According to GGA-PBEsol, AuSn (Cmcm) (under -1.5% of biaxial strain in the (11-20) plane) has a cell parameter a of 4.412 Å, a lattice parameter b of 7.397 Å and a lattice constant c of 5.451 Å. According to GGA-PBEsol, GeSb2Se4 (R-3m) has a cell parameter a of 3.852 Å and a lattice constant c of 38.28 Å. According to GGA-PBE, Fe-site Cr (Cr_{Fe}) in Fe2Ni (I4/mmm) (5.56% Cr doping, -2% biaxial strain in the (001) plane) (remark: doubtful) has a cell parameter a of 2.439 Å, a lattice constant c of 11.28 Å, a mean distance between the dopant and its 12 nearest neighbours of 2.519 Å and a change in average atomic volume of -0.092 %. At the GGA-PBE level, W2MoSi6 (Fmmm) shows a cell parameter a of 4.563 Å, a lattice parameter b of 7.869 Å, a lattice constant c of 13.69 Å, a density of 8.545 g cm⁻³, a nearest-neighbor distance averaged over all atoms of 2.607 Å and a minimum interatomic distance of 2.599 Å. According to PBE+D3(BJ), Y2BNBr2 (Cm) has a cell parameter a of 6.945 Å, a lattice parameter b of 3.762 Å, a lattice constant c of 9.920 Å, a density of 4.661 g cm⁻³, a nearest-neighbor distance averaged over all atoms of 2.191 Å and a conventional unit-cell parameter β of 94.83 deg. According to GGA-PBEsol, substitutional Co (Co_{Ni}) in face-centered cubic Ni (1/27 substitution) has a cell parameter a of 3.463 Å, a mean distance between the dopant and its 12 nearest neighbours of 2.440 Å and a change in average atomic volume of 0.004 %. According to PBE+D3(BJ), S-site Cl (Cl_{S}) in SbSI (Pnma) (1/8 substitution) has a cell parameter a of 8.459 Å, a lattice parameter b of 4.070 Å, a lattice constant c of 10.16 Å, a mean distance between the dopant and its 3 nearest neighbours of 2.849 Å and a change in average atomic volume of 1.150 %. At the GGA-PBEsol level, epsilon-W2C shows a cell parameter a of 5.205 Å and a lattice constant c of 4.742 Å. Experiment gives W2C (P-31m) a = 5.184, c = 4.721 Å (ε-Fe2N type, powder, quenched from 2370-2670 K, neutron diffraction). According to GGA-PBE, Zn substituting for Ga (site 2 of 2) in ScGa2AlO6 (R3) (1 in 8) has a cell parameter a of 5.083 Å, a lattice constant c of 13.71 Å, a mean distance between the dopant and its 6 nearest neighbours of 2.094 Å and a change in average atomic volume of 0.396 %. At the GGA-PBE level, hexagonal FeGe (P6/mmm) shows a cell parameter a of 4.969 Å, a lattice constant c of 4.058 Å, a density of 7.376 g cm⁻³, a nearest-neighbor distance averaged over all atoms of 2.485 Å and a minimum interatomic distance of 2.485 Å. Experimentally, it has a = 5.002, c = 4.055 Å (hexagonal B35 (CoSn type)). According to GGA-PBE, B-site C (C_{B}) (site 2 of 3) in MoB2 (P63/mmc) (3.12% C doping) has a cell parameter a of 3.010 Å, a lattice constant c of 14.03 Å, a mean distance between the dopant and its 3 nearest neighbours of 1.692 Å and a change in average atomic volume of -0.333 %. According to r²SCAN, N-site O (O_{N}) (site 6 of 6) in In2AlN3 (P3m1) (1/18 substitution) has a cell parameter a of 3.403 Å, a lattice constant c of 16.74 Å, a mean distance between the dopant and its 4 nearest neighbours of 2.164 Å and a change in average atomic volume of 1.011 %. At the GGA-PBEsol level, TaPtAl2 (Pmc21) shows a cell parameter a of 4.526 Å, a lattice parameter b of 5.672 Å, a lattice constant c of 4.862 Å, a density of 11.44 g cm⁻³, a nearest-neighbor distance averaged over all atoms of 2.710 Å and a minimum interatomic distance of 2.685 Å. According to GGA-PBEsol, InGa2Al3N6 (Cm) has a cell parameter a of 5.551 Å, a lattice parameter b of 9.602 Å, a lattice constant c of 5.170 Å, a density of 5.052 g cm⁻³, a nearest-neighbor distance averaged over all atoms of 1.920 Å and a conventional unit-cell parameter β of 90.05 deg. According to r²SCAN, Pb2SSe (P4/mmm) has a cell parameter a of 4.301 Å, a lattice constant c of 6.082 Å, a density of 7.757 g cm⁻³, a nearest-neighbor distance averaged over all atoms of 3.041 Å and an average distance between Pb and its 6 nearest neighbours of 3.041 Å. At the GGA-PBEsol level, vacancy-ordered double perovskite Cs2SnCl6 shows a cell parameter a of 10.33 Å, a density of 3.603 g cm⁻³, a nearest-neighbor distance averaged over all atoms of 2.716 Å and a minimum interatomic distance of 2.449 Å. Experiment gives it a = 10.355 Å (powder, diffraction).